Calculations on SrIr2B2 in Fddd with HSE06 hybrid DFT yield a volume of 15.1 Å³/atom. As measured, it has a volume of 15.19 Å³/atom (diffraction).
Calculations on AgBiF₄ in P4/mmm with DFT-LDA yield a volume of 14.2 Å³/atom.
Calculations on AgCuAl in P-6m2 with SevenNet-0 (machine-learned potential) yield a volume of 15.1 Å³/atom.
With r²SCAN+rVV10, we obtain for Rh₂NiGe in P4/mmm a volume of 12.8 Å³/atom.
With DFT (PBEsol), we obtain for Sc₂SeO in R-3m a volume of 14.9 Å³/atom.
With MACE-MPA-0 (machine-learned potential), we obtain for YCoZnAl₂ in I4mm (remark: doubtful: it relaxed to a cell whose proportions differ from the given one's by over 8%) a volume of 17.5 Å³/atom.
Calculations on MgNi₂AuN in P4/mmm with r²SCAN+rVV10 yield a volume of 11.9 Å³/atom.
Calculations on IrPd₃In₄ in P4/mmm with r2SCAN meta-GGA yield a volume of 17.2 Å³/atom.
With r2SCAN meta-GGA, we obtain for Ca₂Bi₂AlBO₈ in Cm a volume of 14.1 Å³/atom.
Calculations on Sn₇Ge₃Si₂ in P3m1 with optPBE-vdW yield a volume of 30.8 Å³/atom.
Calculations on ScAgIn in Amm2 with HSE06 hybrid DFT yield a volume of 21.1 Å³/atom.
With HSE06 hybrid DFT, we obtain for In₃Ga₄NAs₆ in Cm a volume of 23.0 Å³/atom.
With HSE06 hybrid DFT, we obtain for Mg₂Si₂PSb₃ in C2 a volume of 27.4 Å³/atom.
Calculations on AuPS2 in Pm (+1% biaxial strain in the (100) plane) with rVV10 yield a volume of 23.0 Å³/atom.
Calculations on Ca₆Pd₂SbAu₃ in Immm with r2SCAN meta-GGA yield a volume of 23.8 Å³/atom.
Calculations on α2-Ti₃Al with DFT-LDA yield a volume of 15.7 Å³/atom. Experimentally, it has a volume of 16.72 Å³/atom (300 K, diffraction).
Calculations on Ni₂CuAl₃ in Cmmm with GAM yield a volume of 12.5 Å³/atom.
With MACE-MPA-0 (machine-learned potential), we obtain for Sn₄SiGe₅ in Imm2 ((010) in-plane biaxial strain of -3%) a volume of 26.6 Å³/atom.
Calculations on cubic ReO₃ with HSE06 hybrid DFT yield a volume of 12.9 Å³/atom. Experiment gives it a volume of 13.02 Å³/atom (diffraction).
Calculations on RbLiBr₂ in R-3m with BEEF-vdW yield a volume of 31.3 Å³/atom. Measurements on RbLiBr2 (Cmcm) find a volume of 31.56 Å³/atom (diffraction).
Calculations on TiNb₂Mo₅ in I4/mmm with AM05 yield a volume of 15.7 Å³/atom.
Calculations on SbNbO₄ in P2₁/c with r2SCAN meta-GGA yield a volume of 14.0 Å³/atom. When SbNbO4 (Pna21) is measured, the volume is 13.47 Å³/atom (diffraction).
With revPBE0, we obtain for In₄AlAs₅ in Imm2 a volume of 27.6 Å³/atom.
Calculations on Cu₂B₂STe₃ in C2 with DFT (PBEsol) yield a volume of 19.0 Å³/atom.
With r²SCAN+D3(BJ), we obtain for TiSn₃SSe₇ in P3m1 a volume of 24.8 Å³/atom.
With PET-MAD-S 1.6+D3(BJ) (machine-learned potential), we obtain for H₆O₂ICl in R3m ((0001) in-plane biaxial strain of -2%) a volume of 13.5 Å³/atom.
With r²SCAN+D4, we obtain for AgAuZnCl₄ in I-4 a volume of 24.4 Å³/atom.
Calculations on Ba₄Se₃Te in I4/mmm (+1% uniaxial strain parallel to [110]) with PET-MAD-S 1.6+D3(BJ) (machine-learned potential) yield a volume of 37.8 Å³/atom.
Calculations on CdRhNiPb in F-43m with rMS-RPBEl yield a volume of 16.7 Å³/atom.
Calculations on SiGe in I2₁2₁2₁ with DFT (PBEsol) yield a volume of 21.3 Å³/atom.
With PET-OMAD-S (machine-learned potential), we obtain for SrLa₃Zn₂ in P4/mmm a volume of 30.8 Å³/atom.
Calculations on Ca₃Ag₂Ge in P4/mmm with DFT-LDA yield a volume of 22.5 Å³/atom.